DFT results

According to PET-OMat-S (machine-learned potential), Al2PAs (P3m1) (+1.5% uniaxial strain along [11-20], other dimensions held) has an energy relative to the unstrained cell of 2.117 meV/atom and a uniaxial stress, positive in tension of 2.012 GPa. According to GW (G0W0 from PBE), Ga2S2Se (Imm2) (+2.4% biaxial strain in the (100) plane) has a calculated band gap of 1.54 eV. At the r2SCAN meta-GGA level, a two-dimensional (2D) nanosheet of ZrCl (biaxially strained in plane by +1.6%) (remark: doubtful) shows a density of states within about 0.2 eV of the Fermi level of 0.167 states/eV per atom. At the DFT-LDA level, orthorhombic Al4Ag2NbMo (Pmm2, orthorhombic) shows a density of states within about 0.2 eV of the Fermi level of 0.605 states/eV per atom. According to rVV10, β-quartz GeO2 (P6222, hexagonal) (remark: doubtful: it includes the strain energy of another functional's geometry) has a formation energy of -1.52 eV per atom. Experimentally, GeO2 (phase not stated) has a formation enthalpy of -580 kJ/mol (298 K). At the DFT (PBEsol) level, hexagonal Ga2Sr (P6/mmm, hexagonal) (uniaxial strain ∥ [1-100]: -4.5%, transverse dimensions constant) shows a calculated band gap of 0.00 eV. According to GW (G0W0 from PBE), trigonal GaCu2ScO4 (P-3m1, trigonal) has a calculated band gap of 2.20 eV. At the DFT (PBEsol) level, vacancy-ordered double perovskite SnRb2Br6 shows a volume of 33.5 Å³ per atom. At the DFT (PBE) level, hexagonal CuAgLa (P-6m2, hexagonal) shows a lattice constant a of 4.580 Å, a lattice constant c of 3.836 Å, a density of 7.395 g/cm³, a mean distance to the nearest neighbour of 2.852 Å, a shortest distance from Ag to its first shell of neighbours of 2.644 Å and a longest distance from Ag to its first shell of neighbours of 2.644 Å. According to DFT-LDA, δ-MoN (P63mc) (+2.25% biaxial strain in the (0001) plane) has a volume of 10.0 Å³ per atom. Experimentally, unstrained MoN (P63mc) has a volume of 10.01 Å³/atom (diffraction). According to TPSS, monoclinic ordered P2Se0.5S2.5 (Cm, monoclinic) (remark: doubtful: the gap is so narrow that the bands may be crossed or inverted) has a calculated smallest direct gap of 0.498 eV. At the DFT (PBEsol) level, Hf3Ti3N4O6 (Cm) (-1.2% biaxial strain in the (001) plane) shows a volume of 12.3 Å³ per atom. According to DFT (PBEsol), Ga5Al5C6As2 (P3m1) (-0.5% biaxial strain in the (0001) plane) has a density of states within about 0.4 eV of the Fermi level of 0.119 states/eV per atom, an energy relative to the unstrained cell of 0.795 meV/atom and a mean in-plane stress, positive in tension of -1.488 GPa. According to r2SCAN meta-GGA, monoclinic Bi5Sb3S12 (Pm, monoclinic) has a hole mass (harmonic mean over directions) of 2.300 m_e. According to DFT-LDA, tetragonal TiZrSr2O6 (P4/mmm, tetragonal) (remark: doubtful) has a hole mass (harmonic mean over directions) of 1.221 m_e. At the rev-vdW-DF2 level, rhombohedral Ge2Sc4Se3Te5 (R3m, rhombohedral) shows a density of states within about 0.4 eV of the Fermi level of 0.790 states/eV per atom.